Calculated properties

Compound & Symmetry & Case & Functional & Remark & Result & expt. \\
\hline
Pb3Si & R3m & - & PET-MAD-S 1.6 (machine-learned potential) & - & formation enthalpy 0.3 eV/atom & - \\
GaAlO3 & R32 & -1.2% biaxial strain in the (10-10) plane & DFT (r2SCAN) & - & E(ε) − E(0) 3.866 meV/atom; average of the two in-plane principal stresses (tension taken as positive) -5.738 GPa & - \\
MgGeN2 & P3m1 & - & PBE0 & - & calculated smallest valence-to-conduction band gap at the same k-point 2.064 eV & MgGeN2 (Pna21): band gap = 4.28 eV (film, optical transmittance) \\
Ga3Al3NAs5 & Pmm2 & - & optB88-vdW & - & direction-averaged hole mass mh (harmonic mean) 0.140 m_e & - \\
Si4Ge3Sn & P3m1 & - & optB88-vdW & - & formation enthalpy 0.1 eV/atom & - \\
filled skutterudite CeRu4P12 & - & at 8 GPa & MACE-MPA-0 (machine-learned potential) & - & volume per atom 15 Å^3/atom & - \\
CaPbNb2O6 & Amm2 & -3% uniaxial strain along [100] & DFT-PBEsol & - & maximum first-shell bond length around calcium 3.070 Å; mean transverse normal strain 0.958 % & - \\
HfZrGe2O8 & I-4 & -2.25% biaxial strain in the (001) plane & DFT-PBE & - & unit-cell parameter a 4.801 Å; length of lattice vector c 10.87 Å; D_calc 7.198 g cm⁻³; average distance from each atom to its closest neighbor 1.841 Å; shortest bond length from O to its first coordination sphere 1.787 Å; maximum first-shell bond length around oxygen 1.789 Å & - \\
Cs3TiF7 & P4/mbm & - & DFT-PBE & - & calculated energy gap 3.1 eV & - \\
Ta3WMo4N4 & P4mm & - & DFT (r2SCAN) & - & D(E) averaged from about 0.4 eV below to about 0.4 eV above EF 0.297 states/eV per atom & - \\
YSc2N3 & C2/c & - & PET-OMat-S (machine-learned potential) & - & bulk modulus 173 GPa & - \\
Mg3PdCo8 & P-4m2 & - & EAM (force field) & - & G_VRH 52.25 GPa; polycrystalline Young's modulus (Hill) 139.7 GPa; elastic tensor component C11 213.1 GPa; elastic tensor component C12 101.7 GPa; elastic tensor component C13 112.0 GPa; elastic tensor component C33 205.6 GPa & - \\
In & Pm-3m & - & DFT-PBE & doubtful & D_calc 6.581 g cm⁻³; average distance from each atom to its closest neighbor 3.071 Å; average nearest-neighbor distance at the 6-coordinate In site 3.071 Å & In (face-centred tetragonal, I4/mmm): density = 7.31 g/cm³ (293 K) \\
CSi3 & P-4m2 & - & DFT-PBE & - & lowest zone-center optical phonon frequency (negative if imaginary) 189.1 cm-1 & - \\
Na2BiNbO6 & R3 & - & SevenNet-l3i5+D3(BJ) (machine-learned potential) & - & G_VRH 54.68 GPa; polycrystalline Young's modulus (Hill) 143.2 GPa; elastic tensor component C11 219.5 GPa; elastic tensor component C12 84.02 GPa; elastic tensor component C13 91.56 GPa; elastic tensor component C33 162.7 GPa & - \\
Ge2SSe & - & 2D sheet & DFT-PBEsol & - & E_vac − E_CBM 3.4 eV & - \\